Calculated properties

Calculations on the (100) facet of In$_{2}$GaAs$_{3}$ (indium gallium arsenide) (I$\bar{4}$m2, tetragonal) (film thickness 4.2 Å) with GGA-PBEsol yield an electron affinity of 3.9 eV.
Calculations on a freestanding sheet of beta-gallium(II) selenide (P6$_{3}$/mmc, hexagonal) (1-layer slab) with LDA+SOC yield an electron affinity of 4.1 eV. Measurements on GaSe (phase not stated) find an electron affinity of 3.35 eV.
Calculations on the (100) hafnia surface (P4$_{2}$/nmc, tetragonal) (film thickness 8.9 Å) with HSE06@PBE yield an electron affinity of 1.4 eV. When HfO2 (phase not stated) is measured, the electron affinity is 2.5 eV.
Calculations on the (101) β-copper mercury iodide surface (I$\bar{4}$2m, tetragonal) (film thickness 11.1 Å) with GGA-PBEsol yield an electron affinity of 4.0 eV.
Calculations on the (001) ordered Sn$_{0.5}$Ge$_{0.5}$ surface (Pmma, orthorhombic) (H-passivated thin film, t = 12.3 Å) with r²SCAN+SOC yield an electron affinity of 4.4 eV.
With revPBE+D3(BJ), we obtain for the (11$\bar{2}$0) InBP$_{2}$ surface (R3m, rhombohedral) (film thickness 7.4 Å) an electron affinity of 4.3 eV.
Calculations on the (11$\bar{2}$0) BeZn$_{3}$S$_{3}$Se surface (R3m, rhombohedral) (film thickness 9.4 Å) with PBE+D3(BJ) yield an electron affinity of 3.4 eV.
Calculations on the (10-10) surface of Sc2AlN3 (P-3m1) (5.4 Å film) with GGA-PBE yield an electron affinity of 3.1 eV.
Calculations on the (11$\bar{2}$0) wurtzite cadmium telluride surface (film thickness 13.8 Å) with SCAN yield an electron affinity of 3.9 eV. In experiments on CdTe (F-43m), the electron affinity is 4.2 eV.
Calculations on a (100)-oriented slab of barium hydride chloride (approx. thickness 9 Å, Pb instead of the outermost Ba) with GGA-PBE yield an electron affinity of 2.7 eV.
Calculations on the (001) t-lanthanum niobate surface (film thickness 11.7 Å) with GGA-PBE yield an electron affinity of 3.0 eV.
With HSE06@PBE, we obtain for the (110) zinc-blende gallium(III) phosphide surface (F$\bar{4}$3m, cubic) (film thickness 9.6 Å) an electron affinity of 4.2 eV. When it is measured, the electron affinity is 3.74 eV ((110) face, photoemission ionisation energy less the band gap).